Calculated properties

When Mn$_4$Li$_{12}$SO$_{11}$ (Amm2) (+2% equibiaxial strain in (010)) is calculated with DFT (PBEsol) (remark: not the ground state; doubtful: the k-mesh, or the interpolation on it, may be too coarse), the magnetic moment per atom is 0.56 μB per atom.
When BaPd2PSb (P4mm) (-2% biaxial strain in the (001) plane) is calculated with DFT (PBE), the a is 4.320 Å, the length of lattice vector c is 6.292 Å, the density ρ is 7.113 g cm⁻³, the mean distance to the closest neighbouring atom is 2.694 Å, the min. Sb–1NN distance is 2.742 Å and the maximum first-shell bond length around antimony is 2.783 Å.
We ran GFN1-xTB (tight binding) on B20 CoSi (P2$_1$3) (+3% biaxial (001) strain at constant perpendicular cell length) and found that its strain energy is 25.84 meV per atom and its mean in-plane normal stress in the tension-positive convention is 10.88 GPa.
We ran RPBE on a sheet of VFeCl6 (on the lattice of VFeBr6) and found that its work function is 6.37 eV.
When GeSi4C5 (R3m) is calculated with DFT (PBE), the density ρ is 3.758 g cm⁻³, the mean distance to the closest neighbouring atom is 1.904 Å, the a is 3.125 Å, the length of lattice vector c is 38.40 Å and the average Ge-site bond length (4 nearest neighbors) is 1.955 Å.
When rocksalt RbCl (Fm-3m) (+1.5% equibiaxial strain in (001)) is calculated with DFT (PBEsol), the lowest zone-center optical phonon frequency (negative if imaginary) is 100.2 cm-1 and the ε$_∞$ (isotropic average) is 2.364. Experiment gives unstrained RbCl (rock-salt, Fm-3m) an electronic permittivity of 2.19 (square of optical refractive index).
When gamma-HAlO$_2$ (Cmc2$_1$) (+1.6% equibiaxial strain in (010)) is calculated with PBE+D3(BJ) (remark: without LO-TO splitting), the top zone-centre optical mode is 3070 cm-1. Experiment gives unstrained HAlO2 (boehmite, orthorhombic, Cmc21) a highest zone-centre phonon of 3290 cm⁻¹ (powder, 300 K, FTIR).
We ran PET-OMAD-S (machine-learned potential) on In7AlN8 (Pm) (-0.5% biaxial strain in the (001) plane) and found that its cell volume per atom is 14.7 A^3/atom.
We ran PET-OMAD-S (machine-learned potential) on GaIn$_3$N$_4$ (Pm-3m) and found that its B$_0$ is 179 GPa.
We ran DFT (PBE) on Hf2ZrNbO8 (Pmm2) (-1.5% biaxial strain in the (001) plane) and found that its a is 3.538 Å, its b lattice parameter is 3.538 Å, its length of lattice vector c is 10.48 Å, its density ρ is 8.468 g cm⁻³, its mean distance to the closest neighbouring atom is 2.046 Å and its min. Nb–1NN distance is 2.027 Å.
When HfNbTi2O8 (P422) is calculated with DFT-LDA, the magnetic moment per atom is 0.08 μB per atom.
We ran DFT (PBE) on VZrC$_2$ (C2/m) (ε_[100] = +0.8%, uniaxial) and found that its density of states within about 0.2 eV of the Fermi energy is 0.449 states/eV per atom, its strain energy is 0.634 meV per atom and its uniaxial stress (tension positive) is 2.536 GPa.
We ran PET-OMat-S (machine-learned potential) on Zn$_2$CdMgS$_4$ (P3m1) (30% unlike-species pairs, P3m1 ordering) and found that its relative energy vs. the P3m1 ordering with 20% heteroatomic pairs is 2.509 meV per atom.
When GaBiAsSb (R3m) is calculated with DFT (PBEsol), the cell volume per atom is 24.6 A^3/atom.
We ran DFT (PBE) on GeBi$_2$Se$_2$Te$_2$ (I-4m2) and found that its cell volume per atom is 31.7 A^3/atom.
When InPtRuSb (Cm) is calculated with DFT (PBE), the formation energy is -0.19 eV/atom.